Simulation summary

CsK3AuCl3 [Pm-3m] by BEEF-vdW => theoretical energy band gap 3.74 eV
TiGeSi2O8 [Immm], +1.6% biaxial strain in the (001) plane by DFT-HSE06 => theoretical min. direct gap 3.480 eV
Al4SiC4 [P63mc], +3% uniaxial strain along [1-100] by DFT-r2SCAN => theoretical energy band gap 1.23 eV [lab value: unstrained Al4SiC4 (hexagonal, P63mc): band gap = 2.4 eV (single crystal, UV-Vis-NIR transmittance)]
SrAg5 [P6/mmm], -1.5% biaxial strain in the (11-20) plane by SCAN+rVV10 => mean atomic volume 20.9 Å3/atom [lab value: unstrained SrAg5 (P6/mmm): volume = 21.29 Å³/atom (diffraction)]
Ag2ZnSnTe4 [I-4] by SevenNet-l3i5 (machine-learned potential) => ΔH_f -0.24 eV/atom
GaPSSe3 [P1], +1% biaxial strain in the (001) plane by DFT-r2SCAN => lattice constant a 5.825 angstrom, lattice parameter b 5.920 angstrom, c 6.102 angstrom, calculated density 3.923 g/cc, mean nearest-neighbour distance 2.181 angstrom, d_min(Se–first shell) 2.216 angstrom
MgCdZn4Se2Te4 [C222], +2.4% shear strain between [100] and [010] by DFT-r2SCAN (remark: without LO-TO splitting) => highest-frequency Γ mode without LO–TO splitting 288 cm-1
LaYCo [Immm] by HSE12 => D(E) averaged from about 0.2 eV below to about 0.2 eV above E_F 0.517 states/eV per atom
CdSb2S4 [C2/m] by rVV10 => ΔH_f -0.48 eV/atom
La2Fe2Al2C [C2/m], -0.8% biaxial strain in the (001) plane by DFT-r2SCAN => D(E) averaged from about 0.2 eV below to about 0.2 eV above E_F 0.606 states/eV per atom, energy relative to the unstrained structure 1.080 meV/atom, direction-averaged in-plane stress σ_ip (positive for tension) -1.193 GPa
AgGaPH [P3m1], on the lattice of KGaPH by DFT-PBEsol => lowest ω_opt(Γ) (< 0 if imaginary) 49.06 cm-1
Nb3Te2 [I4/mmm], +1% biaxial strain in the (001) plane by r2SCAN+D3(BJ) => strain along the (001) plane normal -0.646 %
Zn6S2TeSe3 [P1], +1.5% uniaxial strain along [001], other dimensions held by DFT-r2SCAN => mean nearest-neighbour distance 2.403 angstrom, d_min(Te–first shell) 2.598 angstrom, distance from Te to its farthest first-shell neighbor 2.621 angstrom
Au6LiAg [Cmmm], -0.75% uniaxial strain along [010] by DFT-PBEsol (remark: without LO-TO splitting) => highest-frequency Γ mode without LO–TO splitting 295 cm-1
CdSiN2 [I-42d], at 2 GPa by M06-HF => theoretical min. direct gap 10.36 eV
WPtAl [P4/nmm] by DFT-r2SCAN => electrical resistivity at 300 K 15.2 μΩ cm